DFT results

crystal  symmetry  case  functional  remark  result  measured
Al2GaIn3P6  Pm  neutral V_Al defect (site 2 of 2), calculated in a cell of 24 atoms  r2SCAN meta-GGA  doubtful: the moment doesn't fit the electron count, so bands are partly filled on this k-mesh  net spin magnetisation per cell 1.277 μB; largest single-site spin moment (m_max) 0.317 μB  -
Ni2HfSi  Pmma  -  DFT (PBEsol)  -  cell volume per atom 13.2 Å³/atom  -
LaHCl2  R3m  neutral V_H defect, calculated in a cell of 28 atoms  HISS  -  calculated largest gap near E_F 3.799 eV; calculated ε(lowest unoccupied) − ε(highest occupied) 1.776 eV; net spin magnetisation per cell 1 μB; largest single-site spin moment (m_max) 0.066 μB  -
CuNi4Y2P3  P-4m2  neutral V_P defect (4-fold site), 40-atom supercell, referenced to the pure elements  MACE-MPA-0 (machine-learned potential)  -  ΔE_f 2.95 eV  -
Ga7PAs6  R3m  neutral V_Ga defect (site 7 of 7), 42-atom supercell, referenced to the pure elements  DFT (PBEsol)  doubtful  ΔE_f 3.05 eV  -
BiNb12Sb3  Fm-3  -  PET-MAD-S 1.6 (machine-learned potential)  -  polycrystalline shear wave velocity 2.964 km/s; elastic Debye temperature θ_D 370.0 K  -
SnSe  I4/mmm  (110) surface plane, film thickness 6.0 Å  HSE06 hybrid DFT  -  IP 4.44 eV  SnSe (orthorhombic (GeS-type, Pnma)): ionisation energy 4.92 eV ((100) face, XPS secondary cut-off)
Ga2Zn6Y  P4/mmm  Ca_Y defect, sublattice concentration 1/4  HSE06 hybrid DFT  doubtful  substitution energy E_sub 0.59 eV  -
GaSc2YN4  Pm  Ti_Sc defect (site 2 of 2), sublattice concentration 1/8  r2SCAN meta-GGA  -  substitution energy E_sub 1.17 eV  -
Ba2SrAg6  P-31m  neutral Sr-on-Ba antisite, 27-atom cell  r²SCAN+SOC  -  density of states within about 0.4 eV of the Fermi energy 0.392 states/eV per atom  -
Fe2CuAgO4  P-6m2  neutral V_O defect (3-fold site), calculated in a cell of 32 atoms  r²SCANh  doubtful  calculated largest gap near E_F 0.564 eV  -
WTaCN  P-6m2  neutral V_N defect, calculated in a cell of 32 atoms  DFT (PBEsol)  -  density of states within about 0.4 eV of the Fermi energy 0.341 states/eV per atom  -
Ba4TeI4  C2/m  -  DFT (PBEsol)  -  cell length a 15.74 Å; unit-cell parameter b 4.864 Å; lattice parameter c 11.92 Å; crystallographic density D_x 4.969 g/cm^3; mean distance to the closest neighbouring atom 3.385 Å; interaxial angle β in the conventional cell 119.8 °  -
rhombohedral AlLaO3  -  K_La defect, sublattice concentration 1/8  optB86b-vdW  doubtful: it includes the strain energy of another functional's geometry  substitution energy E_sub 8.03 eV  -
Al6AgNiRu2  C2  Si_Al defect (site 4 of 6), sublattice concentration 1/18  r²SCAN+SOC  doubtful: it includes the strain energy of another functional's geometry  substitution energy E_sub 1.17 eV  -
Pt2ZrSe5Te  Cm  -  optB88-vdW  doubtful: it includes the strain energy of another functional's geometry  E_f -0.59 eV atom⁻¹  -
w-AlN  -  Pt_Al defect, sublattice concentration 1/36  r²SCAN+rVV10  doubtful: it includes the strain energy of another functional's geometry  substitution energy E_sub 7.92 eV  -
SnAgSc  P-6m2  (11-20) surface plane, film thickness 11.7 Å  HSE06 hybrid DFT  -  calculated band-gap energy 0.00 eV  -
SnGa5Ba5  P-6m2  -  HSE06 hybrid DFT  -  density of states within about 0.4 eV of the Fermi energy 0.318 states/eV per atom  -
RhMg4Ca  Pmma  neutral Mg_Ca defect, 24-atom supercell, referenced to the pure elements  r²SCAN+SOC  doubtful: it includes the strain energy of another functional's geometry  ΔE_f 0.78 eV  -
NiNaSO4F  C2/c  neutral V_Na defect, calculated in a cell of 32 atoms  r2SCAN meta-GGA  not the ground state  average nearest-neighbor outward relaxation at the defect site 0.050 Å; maximum displacement of a host atom from its unrelaxed position 0.077 Å  -
Pt3Te2Se  R32  -  SCAN  -  density of states within about 0.4 eV of the Fermi energy 0.538 states/eV per atom  -
Mn2CrSi  Fm-3m  (110) surface plane, film thickness 7.8 Å  DFT (PBEsol)  doubtful  mean distance to the closest neighbouring atom 2.359 Å; slab thickness between the outermost nuclei 6.214 Å; shortest interatomic distance d_min 2.340 Å  -
NiNbB  P-62m  Ti_Nb defect, sublattice concentration 1/9  HSE06 hybrid DFT  doubtful: it includes the strain energy of another functional's geometry  substitution energy E_sub -0.18 eV  -
TaTi5N6  C2/m  (010) surface plane, film thickness 13.5 Å  DFT (PBEsol)  -  density of states within about 0.2 eV of the Fermi energy 0.425 states/eV per atom  -
HfScN2  P4/mmm  Sn_Hf defect, sublattice concentration 1/8  r2SCAN meta-GGA  -  cell length a 3.195 Å; lattice parameter c 4.491 Å; ⟨d_NN⟩ (dopant site, 6-fold coordination) 2.234 Å; change in average atomic volume 0.390 %  -
zinc-blende CdTe  F-43m  Gd substituting for Cd, 1 in 16  HSE06 hybrid DFT  -  calculated largest gap near E_F 1.515 eV; net spin magnetisation per cell 6 μB; largest single-site spin moment (m_max) 6.912 μB  undoped CdTe (F-43m): band gap 1.44 eV
Cu3Al4  R3m  (11-20) surface, 6.8 Å film  DFT-LDA  -  E_vac − E_F 4.37 eV  -
SnCdPb2Se4  P2/m  Cu_Cd defect, sublattice concentration 1/4  r2SCAN meta-GGA  -  cell length a 7.348 Å; unit-cell parameter b 4.257 Å; lattice parameter c 7.364 Å; change in average atomic volume -0.412 %  -
SnZrHfS6  R3  -  r²SCAN+D3(BJ)+SOC  -  E_f -1.40 eV atom⁻¹  -
ZnSb2Te  R3m  Se substituting for Te, 1 in 7  DFT-LDA  doubtful: it includes the strain energy of another functional's geometry  substitution energy E_sub -0.38 eV  -
Rb2PdBr2ClI  Amm2  -  DFT (PBEsol)  -  cell volume per atom 36.8 Å³/atom  -